Simulation summary

RuCl2F6 [R-3] / DFT-LDA (remark: doubtful: the average over energy may be far from the value at the Fermi level itself, and can even change the other way) / D(E) averaged from about 0.2 eV below to about 0.2 eV above E_F: 0.721 states/eV per atom
NbTa4PtAl2 [Pm] / mBEEF / volume per atom: 16.3 Å³ per atom
CoMnNi4 [Pm] / GGA-PBEsol / formation enthalpy: 0.02 eV/atom
Mg3Ag2P2S [P4/mmm], at 8 GPa / GGA-PBEsol / D(E) averaged from about 0.2 eV below to about 0.2 eV above E_F: 0.395 states/eV per atom
rutile VO2 [P42/mnm], spins up-down-up-down / GGA-PBEsol (remark: doubtful) / max. atomic spin moment m_s: 0.001 μ_B
In5Al3As5Sb3 [R3m] / PET-OMAD-S (machine-learned potential) / formation enthalpy: -0.16 eV/atom
CaCoRh4P2 [Immm] / PET-OMat-S (machine-learned potential) / incompressibility: 158 GPa
NaRhCl6 [R-3] / SevenNet-l3i5 (machine-learned potential) (remark: without LO-TO splitting) / highest phonon wavenumber at q = 0 (without LO–TO splitting): 311 1/cm
Cs4RbAuO2S [P4/mmm] / AM05 / stiffness matrix element C33: 57.99 GPa / stiffness matrix element C44: 5.89 GPa / Poisson's ratio (Hill): 0.322 / polycrystalline longitudinal sound velocity: 2.775 km/s / transverse acoustic velocity v_T in polycrystalline form: 1.423 km/s / Debye temperature from elastic constants: 145.0 K
In6NP4As [P3m1] / GFN1-xTB (tight binding) / Hill shear modulus: 17.94 GPa / VRH-averaged elastic modulus E: 49.15 GPa / stiffness matrix element C11: 97.00 GPa / stiffness matrix element C12: 47.89 GPa / stiffness matrix element C13: 42.61 GPa / stiffness matrix element C33: 104.5 GPa
Sr2CdPBi [Cmc2_1], keeping the Ca2CdPBi lattice / GGA-PBEsol / median optical excitation energy: 3.090 eV
TiW2Mo4Al [R3m], ordered, space group R3m, 50% unlike pairs / PET-OMat-S (machine-learned potential) / volume per atom: 15.7 Å³ per atom
Ti2V3Fe [R-3m] / r²SCAN / stiffness matrix element C33: 270.2 GPa / stiffness matrix element C44: 74.71 GPa / Poisson's ratio (Hill): 0.342 / polycrystalline longitudinal sound velocity: 6.669 km/s / transverse acoustic velocity v_T in polycrystalline form: 3.271 km/s / Debye temperature from elastic constants: 453.6 K
In2GaBSb4 [I-42m] / GGA-PBEsol / calculated bandgap: 0.00 eV
AgC2N3 [Pnma] / r²SCAN / lattice parameter a: 16.05 Å / unit-cell parameter b: 3.508 Å / c-axis length: 6.199 Å / ρ_calc: 3.311 g cm⁻³ / average distance from each atom to its closest neighbor: 1.339 Å / shortest bond length from C to its first coordination sphere: 1.171 Å [lab value: a = 16.133, b = 3.612, c = 5.983 Å (diffraction, on the paper's own axes)]
Ta5Mo [P-3m1] / PBEsol+DMFT / largest long-lived d-shell local moment in the paramagnetic state: 0.030 μ_B / max. instantaneous d moment: 1.734 μ_B / mass enhancement m*/m: 1.012